Relaxed structures from a DFT study of Ir on Y's site in Y3Al5O12 (Ia-3d)

They can include metastable forms and reference structures, such as a clean host or a free molecule. Learned potentials proposed many of the starting structures, and made any amorphous part.

A periodic cell (Al20IrO48Y11), relaxed in r2SCAN with forces of up to 0.35 eV/Å left:
80
Lattice="6.0052 6.0052 -6.0052 6.0052 6.0052 6.0052 6.0052 -6.0052 -6.0052" pbc="T T T"
O 11.778 0.731 -10.091
Al 10.574 -0.002 -9.011
Al 9.012 3.012 -8.993
O 13.236 2.758 -8.625
O 9.402 1.199 -8.4
Al 11.985 3.072 -7.492
O 8.392 3.383 -7.182
O 7.784 -0.38 -6.632
O 6.646 -4.221 -6.351
O 11.419 1.783 -6.418
O 12.571 4.248 -6.312
Al 9.023 -1.5 -6.053
Y 9.002 1.486 -6.02
Y 15.013 4.511 -5.998
Al 11.984 6.013 -5.982
Al 8.987 4.494 -5.931
Al 6.024 6.008 -5.927
O 6.564 1.756 -5.7
O 10.272 -0.381 -5.52
O 13.791 6.383 -5.383
O 7.758 5.576 -5.189
O 8.447 -2.595 -4.802
O 14.396 2.623 -4.832
O 9.64 3.342 -4.775
Y 6.038 -2.972 -4.473
Al 5.977 2.931 -4.52
Y 12.01 2.983 -4.501
O 12.411 0.576 -4.263
O 6.358 -0.57 -4.227
O 11.602 5.407 -4.2
O 8.715 1.133 -3.665
O 15.405 4.805 -3.617
O 9.249 7.183 -3.598
O 4.742 2.356 -3.397
O 7.233 3.247 -3.393
O 13.231 8.413 -3.365
Al 8.984 -2.935 -2.99
Y 4.471 -0.006 -3.011
Al 7.518 0 -3.006
Y 10.541 0.002 -3.005
Al 8.984 2.933 -3.022
Ir 7.601 6.005 -3.002
Al 10.456 6.005 -3.005
Y 13.509 6.005 -3.001
O 4.745 -2.363 -2.612
O 10.799 2.396 -2.619
O 13.231 3.597 -2.647
O 2.616 1.217 -2.393
O 9.248 4.827 -2.414
O 8.715 -1.134 -2.348
O 5.772 5.271 -1.923
O 6.356 0.569 -1.785
O 11.602 6.603 -1.812
Y 6.042 2.973 -1.551
Al 12.027 2.989 -1.491
Y 12.012 9.022 -1.503
O 8.446 2.594 -1.209
O 3.614 3.352 -1.237
O 9.643 8.668 -1.239
O 7.76 6.435 -0.82
O 4.154 -0.351 -0.567
O 10.269 0.375 -0.493
O 11.394 4.216 -0.392
Al 6.025 6.002 -0.083
Al 8.988 7.52 -0.081
Y 2.967 1.513 0.014
Al 9.025 1.499 0.041
Y 8.982 4.492 -0.018
Al 11.983 5.997 -0.03
O 6.645 4.218 0.336
O 5.388 1.79 0.381
O 11.422 10.227 0.41
O 10.158 6.359 0.559
O 9.616 2.649 1.234
Al 6.023 3.014 1.484
O 8.618 4.785 2.387
O 4.795 3.608 2.613
Al 7.513 6.005 3
Al 9.011 8.997 2.984
O 6.405 5.424 4.256

A periodic cell (Al20IrO48Y11, atomic moments summing to 1.9 μB), relaxed in r2SCAN:
80
Lattice="6.0052 6.0052 -6.0052 6.0052 6.0052 6.0052 6.0052 -6.0052 -6.0052" pbc="T T T"
O 11.793 0.659 -10.141
Al 10.58 -0.001 -9.012
Al 9.025 2.992 -9.008
Al 14.99 3.004 -9.003
O 13.245 2.501 -8.608
O 9.418 1.193 -8.41
Al 11.999 3.016 -7.492
O 8.418 3.344 -7.23
O 7.787 -0.372 -6.621
O 6.603 -4.208 -6.385
O 11.4 1.78 -6.384
O 12.602 4.225 -6.352
Al 9.011 -1.507 -6.028
Y 9.012 1.495 -6.01
Al 9.02 4.489 -6.023
Y 15.018 4.51 -6.006
Al 6.035 5.995 -6.011
Al 11.997 6.002 -5.999
O 6.595 1.777 -5.667
O 10.249 -0.383 -5.461
O 7.779 5.609 -5.518
O 13.793 6.374 -5.395
O 8.414 -2.626 -4.801
O 14.423 2.659 -4.787
O 9.621 3.38 -4.786
Y 6.041 -2.985 -4.493
Al 5.995 2.986 -4.523
Y 12.008 3.004 -4.504
O 6.385 -0.6 -4.224
O 12.36 0.616 -4.202
O 11.602 5.403 -4.202
O 9.229 7.139 -3.661
O 8.664 1.192 -3.627
O 15.424 4.809 -3.607
O 4.787 2.388 -3.381
O 7.237 3.487 -3.404
O 13.233 8.393 -3.375
Y 4.507 -0.001 -3.005
Al 7.514 -0.001 -3.006
Y 10.509 -0.001 -3.005
Al 3.018 3.01 -3.009
Al 8.981 3 -3.014
Ir 7.509 6.029 -2.985
Al 10.44 6.003 -3.006
Y 13.513 6.005 -3.006
O 4.79 -2.392 -2.632
O 10.772 2.452 -2.626
O 13.232 3.616 -2.637
O 8.662 -1.197 -2.385
O 2.626 1.218 -2.409
O 9.227 4.873 -2.347
O 5.791 5.35 -1.876
O 6.385 0.598 -1.788
O 11.602 6.604 -1.811
Y 6.043 2.984 -1.521
Al 12.009 3.021 -1.502
Y 12.011 9.005 -1.51
O 8.415 2.624 -1.209
O 3.625 3.38 -1.235
O 9.622 8.63 -1.224
O 4.221 -0.373 -0.619
O 10.25 0.38 -0.551
O 7.777 6.404 -0.497
O 11.389 4.231 -0.38
Y 2.97 1.487 -0.02
Al 9.012 1.504 0.017
Y 8.975 4.513 0.014
Al 6.032 6.013 0.001
Al 11.996 6.006 -0.013
Al 9.022 7.522 0.012
O 5.385 1.772 0.374
O 6.604 4.208 0.373
O 11.401 10.228 0.373
O 10.225 6.375 0.611
O 9.631 2.624 1.228
Al 6.005 2.983 1.494
O 8.632 4.785 2.404
O 4.769 3.553 2.619
Al 7.502 6.004 3
O 6.353 5.387 4.195

A periodic cell (Al20IrO48Y11, charge +2), relaxed in r2SCAN with forces of up to 0.19 eV/Å left:
80
Lattice="6.0052 6.0052 -6.0052 6.0052 6.0052 6.0052 6.0052 -6.0052 -6.0052" pbc="T T T"
O 11.78 0.652 -10.105
Al 10.529 -0.001 -9.01
Al 9.03 2.995 -8.992
O 13.273 2.203 -8.642
O 9.403 1.204 -8.389
Al 12.019 2.929 -7.511
O 8.416 3.39 -7.187
O 7.776 -0.36 -6.603
O 6.615 -4.225 -6.366
O 11.404 1.744 -6.377
O 12.604 4.179 -6.398
Al 8.993 -1.498 -6.01
Y 8.993 1.502 -6.004
Y 15.001 4.497 -6.016
Al 11.992 5.985 -6.001
Al 9.003 4.501 -5.936
O 6.6 1.824 -5.618
O 10.233 -0.378 -5.437
O 13.783 6.362 -5.41
O 7.747 5.63 -5.21
O 8.402 -2.644 -4.786
O 14.421 2.615 -4.829
O 9.619 3.369 -4.748
Y 6.022 -2.961 -4.532
Y 12.029 2.995 -4.505
Al 6.011 3.075 -4.508
O 6.358 -0.594 -4.231
O 12.411 0.58 -4.24
O 11.62 5.382 -4.209
O 9.239 7.096 -3.661
O 8.615 1.235 -3.59
O 15.405 4.802 -3.628
O 4.841 2.426 -3.364
O 7.269 3.801 -3.38
O 13.245 8.41 -3.367
Y 4.501 0.001 -3.006
Al 7.488 0.002 -3.005
Y 10.509 0.001 -3.006
Al 3.023 3.01 -3.023
Al 9.021 3.002 -2.993
Ir 7.51 5.994 -3.007
Al 10.493 6.004 -3.005
Y 13.511 6.006 -3
O 4.844 -2.426 -2.65
O 10.789 2.431 -2.626
O 13.244 3.601 -2.644
O 8.614 -1.235 -2.423
O 2.654 1.229 -2.411
O 9.244 4.908 -2.351
O 5.774 5.352 -1.909
O 6.357 0.592 -1.778
O 11.618 6.628 -1.801
Y 6.024 2.961 -1.489
Al 12.028 3.005 -1.506
Y 12.027 9.01 -1.501
O 9.617 8.637 -1.264
O 8.402 2.643 -1.224
O 3.628 3.395 -1.222
O 7.746 6.38 -0.8
O 4.168 -0.361 -0.58
O 10.233 0.375 -0.573
O 11.387 4.223 -0.396
Al 9.003 7.507 -0.074
Al 12.002 0.011 -0.003
Y 2.986 1.519 -0.048
Al 8.994 1.496 -0.002
Y 8.994 4.488 0.038
Al 5.997 5.994 -0.002
Al 11.991 6.023 -0.009
O 5.383 1.781 0.388
O 6.615 4.223 0.355
O 11.402 10.267 0.364
O 10.173 6.364 0.576
O 9.632 2.608 1.216
Al 6.022 2.999 1.5
O 8.657 4.776 2.405
O 4.783 3.573 2.621
Al 3.014 3.002 2.988
Al 7.531 6.006 3
O 6.405 5.423 4.235

A periodic cell (Al20IrO48Y11, charge +4), relaxed in r2SCAN with forces of up to 0.13 eV/Å left:
80
Lattice="6.0052 6.0052 -6.0052 6.0052 6.0052 6.0052 6.0052 -6.0052 -6.0052" pbc="T T T"
O 11.834 0.532 -10.11
Al 10.507 0 -9.011
Al 9.03 2.993 -8.984
O 13.221 2.152 -8.639
O 9.409 1.209 -8.39
Al 11.991 2.927 -7.496
O 8.422 3.391 -7.188
O 7.77 -0.364 -6.603
O 6.611 -4.235 -6.353
O 11.406 1.736 -6.36
O 12.599 4.181 -6.402
Al 8.988 -1.497 -6
Al 12 -0.005 -5.972
Y 8.986 1.498 -5.999
Y 14.991 4.505 -6.016
Al 11.987 5.981 -5.997
Al 9.029 4.488 -5.936
O 6.595 1.823 -5.614
O 10.233 -0.383 -5.428
O 13.775 6.367 -5.414
O 7.802 5.635 -5.161
O 8.405 -2.659 -4.773
O 14.428 2.611 -4.828
O 9.617 3.355 -4.743
Y 6.027 -2.927 -4.535
Y 12.032 2.989 -4.506
Al 5.986 3.079 -4.521
O 6.361 -0.606 -4.241
O 12.425 0.577 -4.241
O 11.612 5.381 -4.215
O 8.596 1.237 -3.586
O 15.416 4.795 -3.627
O 9.188 7.105 -3.532
O 4.847 2.42 -3.359
O 7.211 3.86 -3.375
O 13.249 8.412 -3.371
Al 9.019 -2.97 -3.005
Y 4.508 -0.001 -3.005
Al 7.477 -0.001 -3.005
Y 10.512 -0.001 -3.006
Al 9.023 2.968 -3.004
Ir 7.507 6.006 -3.005
Al 10.516 6.004 -3.006
Y 13.514 6.005 -3.006
O 4.846 -2.421 -2.652
O 10.788 2.42 -2.624
O 13.25 3.598 -2.64
O 9.188 4.902 -2.481
O 8.596 -1.238 -2.425
O 2.657 1.232 -2.402
O 5.828 5.475 -1.906
O 6.36 0.605 -1.769
O 11.612 6.626 -1.795
Y 6.027 2.924 -1.475
Al 12.032 2.994 -1.508
Y 12.03 9.018 -1.506
O 9.617 8.654 -1.267
O 8.405 2.657 -1.238
O 3.646 3.418 -1.228
O 7.803 6.372 -0.853
O 4.166 -0.357 -0.588
O 10.233 0.381 -0.583
O 11.366 4.225 -0.419
Y 2.988 1.531 -0.088
Al 9.03 7.52 -0.075
Al 12.002 0.002 -0.039
Al 8.987 1.495 -0.012
Al 11.988 6.027 -0.014
Y 8.993 4.473 0.081
O 6.61 4.233 0.342
O 11.404 10.273 0.347
O 5.359 1.778 0.413
O 10.172 6.36 0.583
O 9.651 2.586 1.221
Al 6.025 3.009 1.502
O 8.662 4.771 2.396
O 4.781 3.583 2.618
Al 7.542 6.005 2.999
Al 9.031 9.016 2.973
O 6.42 5.426 4.235

A periodic cell (Al20IrO48Y11, charge -2), relaxed in r2SCAN with forces of up to 0.55 eV/Å left:
80
Lattice="6.0052 6.0052 -6.0052 6.0052 6.0052 6.0052 6.0052 -6.0052 -6.0052" pbc="T T T"
O 11.532 0.68 -10.327
Al 10.562 0.038 -9.052
Al 14.985 2.976 -9.013
O 13.228 2.586 -8.63
O 9.373 1.215 -8.423
Al 12.003 3.02 -7.501
O 8.403 3.344 -7.226
O 7.79 -0.367 -6.625
O 6.63 -4.212 -6.409
O 11.372 1.816 -6.36
O 12.617 4.221 -6.349
Al 9.002 -1.506 -6.017
Al 11.961 0.015 -5.956
Y 9.003 1.496 -6.023
Al 9.016 4.497 -6.025
Y 15.025 4.506 -6.01
Al 6.034 6.008 -5.981
O 6.59 1.779 -5.652
O 7.79 5.624 -5.59
O 10.193 -0.36 -5.379
O 13.824 6.357 -5.386
O 8.384 -2.601 -4.798
O 14.429 2.649 -4.784
O 9.647 3.355 -4.821
Y 6.028 -3.088 -4.477
Al 6.007 3.001 -4.518
Y 12.014 3.019 -4.5
O 6.364 -0.575 -4.22
O 12.369 0.638 -4.203
O 11.646 5.418 -4.22
O 9.487 7.322 -3.685
O 8.65 1.199 -3.642
O 15.404 4.793 -3.593
O 7.3 3.536 -3.457
O 4.816 2.411 -3.364
O 13.2 8.386 -3.357
Y 4.5 -0.01 -2.997
Al 7.515 -0.008 -3.011
Y 10.509 -0.018 -2.987
Al 3.025 3.009 -2.983
Al 9.057 2.953 -3.02
Al 10.458 6.048 -3.043
Y 13.511 5.998 -2.996
O 4.762 -2.398 -2.625
O 10.825 2.375 -2.643
O 13.228 3.621 -2.637
O 8.663 -1.187 -2.381
O 2.643 1.218 -2.428
O 9.498 4.708 -2.429
Ir 7.508 5.271 -2.271
O 6.389 0.582 -1.791
O 11.619 6.594 -1.792
O 5.515 5.431 -1.706
Y 6.066 3.031 -1.483
Al 12.016 3.013 -1.498
Y 11.999 9.01 -1.504
O 8.455 2.535 -1.241
O 3.594 3.349 -1.201
O 9.622 8.639 -1.206
O 4.247 -0.381 -0.609
O 10.235 0.346 -0.635
O 7.711 6.458 -0.536
O 11.418 4.202 -0.348
Al 6.017 0.005 -0.001
Al 9.047 1.473 0.015
Y 8.948 4.486 -0.029
Al 11.987 5.984 -0.008
Al 9.006 7.519 -0.001
Y 2.979 1.467 0.084
O 5.451 1.785 0.351
O 11.395 10.212 0.367
O 6.558 4.241 0.466
O 10.198 6.366 0.59
O 9.562 2.649 1.215
Al 5.967 2.986 1.527
O 8.622 4.79 2.417
O 4.779 3.635 2.655
Al 8.995 3.001 2.995
Al 7.499 6.011 3.009
O 6.349 5.382 4.187

A periodic cell (Al20IrO48Y11, charge -1, atomic moments summing to 0.9 μB), relaxed in r2SCAN:
80
Lattice="6.0052 6.0052 -6.0052 6.0052 6.0052 6.0052 6.0052 -6.0052 -6.0052" pbc="T T T"
O 11.538 0.676 -10.324
Al 10.542 0.039 -9.071
Al 14.985 2.977 -9.013
O 13.23 2.543 -8.616
O 9.371 1.21 -8.417
Al 12.001 3.018 -7.5
O 8.405 3.349 -7.229
O 7.784 -0.37 -6.619
O 6.635 -4.214 -6.403
O 11.385 1.806 -6.357
O 12.614 4.224 -6.353
Al 8.994 -1.512 -6.016
Y 9 1.499 -6.023
Al 9.017 4.495 -6.022
Y 15.021 4.503 -6.013
Al 6.034 6.009 -5.982
Al 12.021 6.005 -5.999
Al 11.942 0.019 -5.947
O 6.599 1.791 -5.634
O 7.789 5.612 -5.549
O 10.192 -0.366 -5.392
O 13.818 6.36 -5.392
O 8.377 -2.607 -4.796
O 14.419 2.629 -4.795
O 9.633 3.353 -4.81
Y 6.035 -3.091 -4.47
Al 6.004 3.016 -4.512
Y 12.018 3.019 -4.504
O 6.36 -0.577 -4.217
O 12.378 0.621 -4.214
O 11.647 5.413 -4.214
O 9.48 7.32 -3.682
O 8.64 1.21 -3.626
O 15.399 4.785 -3.597
O 4.824 2.412 -3.357
O 7.29 3.592 -3.406
O 13.205 8.393 -3.359
Y 4.505 -0.019 -2.985
Al 7.508 -0.008 -3.008
Y 10.508 -0.022 -2.982
Al 9.076 2.943 -3.024
Al 3.021 3.002 -2.987
Y 13.512 5.996 -2.995
Al 10.475 6.066 -3.043
Al 15.003 9 -3.004
O 4.764 -2.4 -2.627
O 10.826 2.388 -2.639
O 13.234 3.615 -2.635
O 8.655 -1.192 -2.385
O 2.648 1.212 -2.427
O 9.466 4.74 -2.447
Ir 7.506 5.328 -2.326
O 6.388 0.602 -1.786
O 11.624 6.597 -1.785
O 5.546 5.448 -1.74
Y 6.025 2.987 -1.465
Al 12.024 3.012 -1.493
Y 12.002 9.014 -1.502
O 8.443 2.583 -1.234
O 3.612 3.351 -1.201
O 9.623 8.634 -1.214
O 4.244 -0.378 -0.604
O 10.228 0.354 -0.643
O 7.722 6.407 -0.591
O 11.401 4.202 -0.35
Al 9.034 1.476 0.003
Y 8.987 4.465 0.013
Al 11.992 5.988 -0.001
Al 9.009 7.512 -0.015
Y 2.973 1.466 0.087
O 5.448 1.787 0.359
O 6.569 4.234 0.418
O 11.395 10.219 0.371
O 10.189 6.357 0.589
O 9.565 2.642 1.213
Al 5.979 2.997 1.525
O 8.625 4.787 2.399
O 4.785 3.644 2.647
Al 7.504 6.009 3.009
O 6.358 5.386 4.193

A periodic cell (Al20IrO48Y11, charge +3, atomic moments summing to 0.9 μB), relaxed in r2SCAN:
80
Lattice="6.0052 6.0052 -6.0052 6.0052 6.0052 6.0052 6.0052 -6.0052 -6.0052" pbc="T T T"
O 11.812 0.576 -10.102
Al 10.511 -0.004 -9.008
Al 9.029 2.992 -8.99
O 13.244 2.176 -8.64
O 9.404 1.204 -8.389
Al 12.002 2.928 -7.503
O 8.417 3.392 -7.191
O 7.768 -0.363 -6.604
O 6.607 -4.232 -6.36
O 11.402 1.738 -6.37
O 12.597 4.182 -6.402
Al 8.985 -1.499 -6.005
Al 11.994 -0.009 -5.989
Y 8.985 1.501 -6.001
Y 14.991 4.502 -6.017
Al 11.986 5.981 -6.002
Al 9.013 4.493 -5.938
O 6.592 1.821 -5.615
O 10.227 -0.381 -5.431
O 13.772 6.366 -5.414
O 7.77 5.63 -5.185
O 8.402 -2.654 -4.781
O 14.423 2.608 -4.828
O 9.611 3.361 -4.747
Y 6.022 -2.943 -4.534
Y 12.03 2.991 -4.511
Al 5.994 3.078 -4.519
O 6.356 -0.604 -4.239
O 12.419 0.575 -4.245
O 11.612 5.38 -4.213
O 8.599 1.237 -3.587
O 15.409 4.797 -3.63
O 9.2 7.09 -3.584
O 4.843 2.423 -3.363
O 7.233 3.841 -3.38
O 13.246 8.41 -3.369
Al 9.017 -2.982 -3.011
Y 4.503 -0.003 -3.006
Al 7.477 0 -3.006
Y 10.506 -0.001 -3.009
Al 9.024 2.98 -2.999
Ir 7.504 5.999 -3.009
Al 10.503 5.998 -3.004
Y 13.511 6.004 -3.007
O 4.842 -2.425 -2.65
O 10.789 2.422 -2.629
O 13.246 3.597 -2.645
O 8.602 -1.236 -2.427
O 2.653 1.23 -2.405
O 9.207 4.902 -2.421
O 5.799 5.417 -1.905
O 6.354 0.601 -1.775
O 11.611 6.625 -1.8
Y 6.021 2.937 -1.477
Al 12.028 2.998 -1.511
Y 12.028 9.012 -1.505
O 9.611 8.648 -1.267
O 8.4 2.648 -1.234
O 3.639 3.41 -1.227
O 7.773 6.375 -0.837
O 4.161 -0.358 -0.585
O 10.228 0.377 -0.582
O 11.37 4.223 -0.413
Y 2.982 1.527 -0.067
Al 9.013 7.514 -0.078
Al 11.995 0.004 -0.028
Al 8.987 1.494 -0.009
Al 11.986 6.025 -0.012
Y 8.988 4.474 0.058
O 6.607 4.228 0.349
O 5.362 1.778 0.404
O 11.401 10.27 0.351
O 10.166 6.36 0.577
O 9.645 2.592 1.217
Al 6.021 3.002 1.503
O 8.657 4.771 2.397
O 4.78 3.577 2.621
Al 7.536 6.004 2.997
Al 9.028 9.015 2.977
O 6.412 5.426 4.233

A periodic cell (Al20IrO48Y11, charge +2), relaxed in r2SCAN with forces of up to 0.18 eV/Å left:
80
Lattice="6.0052 6.0052 -6.0052 6.0052 6.0052 6.0052 6.0052 -6.0052 -6.0052" pbc="T T T"
O 11.779 0.623 -10.122
Al 10.539 -0.013 -9.004
Al 9.036 2.983 -8.983
O 13.271 2.202 -8.635
O 9.415 1.19 -8.377
Al 12.03 2.914 -7.5
O 8.421 3.375 -7.175
O 7.786 -0.371 -6.59
O 6.625 -4.24 -6.356
O 11.414 1.729 -6.363
O 12.609 4.169 -6.383
Al 9.007 -1.507 -5.994
Y 9.011 1.486 -5.994
Y 15.002 4.486 -6.005
Al 11.997 5.972 -5.988
Al 9.023 4.478 -5.929
O 6.61 1.811 -5.606
O 10.253 -0.39 -5.429
O 13.786 6.353 -5.4
O 7.755 5.602 -5.189
O 8.414 -2.657 -4.774
O 14.433 2.612 -4.804
O 9.633 3.352 -4.738
Y 6.032 -2.98 -4.514
Y 12.038 2.98 -4.492
Al 6.008 3.057 -4.502
O 6.369 -0.611 -4.216
O 12.407 0.573 -4.207
O 11.626 5.368 -4.198
O 9.237 7.067 -3.661
O 8.619 1.226 -3.574
O 15.414 4.791 -3.615
O 7.278 3.795 -3.392
O 13.248 8.397 -3.352
O 4.853 2.414 -3.345
Ir 7.509 5.928 -3.082
Y 4.509 -0.014 -2.996
Al 7.494 -0.013 -2.99
Y 10.515 -0.014 -2.991
Al 3.032 3.003 -3.008
Al 9.037 2.989 -2.982
Al 10.498 5.985 -2.993
Y 13.519 5.99 -2.991
Al 9.011 8.989 -2.996
O 4.846 -2.438 -2.634
O 10.796 2.417 -2.61
O 13.252 3.589 -2.627
O 8.621 -1.246 -2.407
O 2.663 1.22 -2.395
O 9.245 4.885 -2.356
O 5.809 5.333 -1.933
O 6.363 0.582 -1.764
O 11.622 6.612 -1.789
Y 6.037 2.953 -1.474
Al 12.035 2.993 -1.491
Y 12.024 8.994 -1.49
O 8.401 2.633 -1.215
O 3.644 3.386 -1.205
O 9.611 8.611 -1.243
O 7.762 6.362 -0.72
O 4.171 -0.37 -0.568
O 10.232 0.367 -0.571
O 11.395 4.21 -0.38
Al 11.991 0.003 0.001
Y 2.991 1.511 -0.039
Al 8.997 1.489 0.011
Y 8.992 4.487 0.045
Al 6.033 5.992 0.028
Al 12 6.009 0.006
Al 9.006 7.487 -0.038
O 5.386 1.77 0.397
O 6.61 4.208 0.37
O 11.403 10.254 0.374
O 10.199 6.354 0.601
O 9.637 2.598 1.229
Al 6.024 2.985 1.515
O 8.662 4.766 2.419
O 4.782 3.548 2.637
Al 7.538 5.995 3.02
O 6.417 5.407 4.257

A periodic cell (Al20IrO48Y11, charge +2), relaxed in r2SCAN with forces of up to 0.14 eV/Å left:
80
Lattice="6.0052 6.0052 -6.0052 6.0052 6.0052 6.0052 6.0052 -6.0052 -6.0052" pbc="T T T"
O 11.816 0.686 -10.064
Al 10.55 0.001 -8.99
Al 9.037 2.998 -8.982
O 13.273 2.218 -8.609
O 9.412 1.205 -8.382
Al 12 2.947 -7.481
O 8.423 3.392 -7.177
O 7.779 -0.364 -6.606
O 6.617 -4.217 -6.358
O 11.401 1.747 -6.361
O 12.61 4.188 -6.382
Al 8.998 -1.495 -6.006
Al 11.995 -0.012 -6
Y 8.993 1.503 -5.99
Y 15.018 4.506 -5.996
Al 6.031 6.008 -5.997
Al 11.999 5.994 -5.995
Al 8.999 4.51 -5.92
O 6.59 1.799 -5.635
O 10.24 -0.38 -5.436
O 13.793 6.366 -5.399
O 7.769 5.651 -5.2
O 8.405 -2.633 -4.774
O 14.42 2.624 -4.82
O 9.62 3.37 -4.74
Y 6.022 -2.94 -4.533
Al 6.01 3.031 -4.5
Y 12.016 3.002 -4.492
O 6.357 -0.597 -4.229
O 12.418 0.578 -4.238
O 11.616 5.389 -4.202
O 8.64 1.196 -3.596
O 15.422 4.81 -3.613
O 9.26 7.16 -3.62
O 4.808 2.403 -3.369
O 7.25 3.631 -3.373
O 13.255 8.411 -3.361
Y 4.504 0.01 -2.993
Al 7.491 -0.008 -3.003
Y 10.518 0.005 -2.999
Al 3.023 3.009 -3.013
Al 8.979 2.974 -3.005
Al 10.487 6.013 -3.002
Y 13.518 6.006 -2.995
Ir 7.533 6.163 -2.913
O 4.85 -2.42 -2.639
O 10.778 2.435 -2.623
O 13.244 3.604 -2.64
O 8.617 -1.24 -2.406
O 2.644 1.229 -2.396
O 9.19 4.955 -2.359
O 5.806 5.378 -1.89
O 6.369 0.595 -1.774
O 11.62 6.623 -1.803
Y 6.035 2.973 -1.506
Al 12.022 3.002 -1.507
Y 12.043 9.022 -1.492
O 9.639 8.657 -1.252
O 8.423 2.638 -1.211
O 3.631 3.399 -1.217
O 7.76 6.43 -0.803
O 4.177 -0.361 -0.572
O 10.255 0.372 -0.543
O 11.382 4.225 -0.399
Al 9.028 7.532 -0.058
Y 2.996 1.519 -0.036
Al 9.011 1.497 0.012
Y 8.994 4.484 0.04
Al 11.993 6.021 -0.015
O 5.395 1.786 0.396
O 6.634 4.232 0.354
O 11.426 10.263 0.387
O 10.172 6.362 0.578
O 9.645 2.614 1.229
Al 6.039 3.007 1.5
O 8.664 4.777 2.41
O 4.808 3.596 2.624
Al 3.052 3.029 2.992
Al 7.535 6.002 3.007
O 6.412 5.422 4.243

A periodic cell (Al20IrO48Y11, charge +1, atomic moments summing to 0.9 μB), relaxed in r2SCAN with forces of up to 0.17 eV/Å left:
80
Lattice="6.0052 6.0052 -6.0052 6.0052 6.0052 6.0052 6.0052 -6.0052 -6.0052" pbc="T T T"
O 11.813 0.536 -10.201
Al 9.025 -2.982 -9.02
Al 10.589 -0.002 -9.003
O 13.201 2.572 -8.645
O 9.431 1.2 -8.42
Al 11.984 3.032 -7.503
O 8.406 3.357 -7.234
O 7.783 -0.363 -6.634
O 6.619 -4.238 -6.376
O 11.411 1.781 -6.396
O 12.58 4.235 -6.349
Al 9.01 -1.491 -6.031
Y 9.018 1.489 -6.037
Al 9.066 4.452 -6.029
Y 14.989 4.514 -6.027
Al 11.986 6.007 -5.997
O 6.594 1.785 -5.662
O 10.252 -0.369 -5.472
O 7.806 5.537 -5.353
O 13.778 6.385 -5.406
O 8.416 -2.623 -4.817
O 14.432 2.666 -4.789
O 9.629 3.346 -4.791
Al 5.935 2.992 -4.566
Y 6.03 -2.978 -4.486
Y 12.027 2.99 -4.508
O 6.382 -0.611 -4.23
O 12.356 0.619 -4.205
O 11.586 5.423 -4.21
O 8.618 1.224 -3.621
O 15.433 4.812 -3.601
O 9.134 7.12 -3.638
O 7.197 3.661 -3.472
O 4.807 2.399 -3.37
O 13.226 8.393 -3.377
Ir 7.513 5.691 -3.327
Al 8.938 -2.982 -2.991
Y 4.5 -0.008 -3.023
Al 7.495 -0.002 -3.003
Y 10.505 0.001 -3.022
Al 9.031 2.963 -3.022
Al 10.427 6.024 -3.018
Y 13.51 6.005 -3.017
O 4.759 -2.375 -2.633
O 10.79 2.422 -2.624
O 13.237 3.613 -2.636
O 9.211 4.818 -2.48
O 8.66 -1.178 -2.392
O 2.634 1.227 -2.408
O 5.857 5.378 -1.886
O 6.364 0.609 -1.789
O 11.58 6.607 -1.814
Y 6.019 2.977 -1.49
Al 12.024 3.004 -1.499
Y 11.992 8.988 -1.526
O 8.389 2.641 -1.247
O 3.636 3.392 -1.236
O 9.6 8.634 -1.235
O 4.189 -0.355 -0.616
O 10.222 0.392 -0.587
O 7.81 6.38 -0.475
O 11.381 4.225 -0.4
Al 11.977 -0.007 -0.049
Y 2.98 1.527 -0.041
Al 8.987 1.516 -0.009
Y 8.97 4.529 0.015
Al 6.063 6.026 -0.014
Al 11.995 6.001 -0.015
Al 9.022 7.522 0.007
O 11.381 10.233 0.328
O 5.359 1.78 0.378
O 6.592 4.201 0.366
O 10.239 6.385 0.614
O 9.628 2.613 1.213
Al 5.993 2.989 1.499
O 8.622 4.789 2.38
O 4.75 3.548 2.621
Al 9.013 2.999 2.988
Al 7.509 6.017 2.984
O 6.385 5.405 4.212
